DFT results

According to r2SCAN+rVV10, rhombohedral thallium beryllium fluoride TlBe₂F₅ [R3] has a V/N of 14.1 Å^3/atom. In the lab, TlBe2F5 (P2/c) shows a volume of 14.79 Å³/atom (diffraction).
At the r2SCAN+rVV10 level, monoclinic molybdenum sulfide Mo₂S₃ [P2₁/m] shows a V/N of 16.5 Å^3/atom. In experiments on it, the volume is 16.48 Å³/atom (diffraction).
At the r2SCAN+rVV10 level, tetragonal francium palladium bromide Fr₂PdBr₄ [P4₂/mnm] shows a V/N of 42.0 Å^3/atom.
At the r2SCAN+U+rVV10 level, Li7V2O2Cl9 [P-1] shows a V/N of 16.6 Å^3/atom.
At the r2SCAN level, tetragonal vanadium oxide V₄O₅ [I4/m] shows a V/N of 9.9 Å^3/atom.
According to r2SCAN, hexagonal SrZnIn intermetallic [P6₃/mmc] has a V/N of 27.5 Å^3/atom.
According to r2SCAN, monoclinic Li₇Si₂O₁₀As [P2₁] has a V/N of 10.0 Å^3/atom.
At the r2SCAN level, monoclinic lead mercury chromium oxide Pb₂HgCrO₆ [P2₁/m] shows a V/N of 16.3 Å^3/atom. Measurements on Pb2HgCrO6 (P-1) find a volume of 16.56 Å³/atom (293 K, diffraction).
At the HSE06 level, CuBS2 [I-42d] shows a V/N of 14.2 Å^3/atom.
At the PBE level, MgEr₂Se₄ spinel shows a V/N of 27.9 Å^3/atom.
At the PBE level, LaIr5 [P6/mmm] shows a V/N of 18.1 Å^3/atom. In experiments on it, the volume is 17.68 Å³/atom (diffraction).
According to r2SCAN, monoclinic KSi₂As₂ [C2/m] has a V/N of 24.8 Å^3/atom.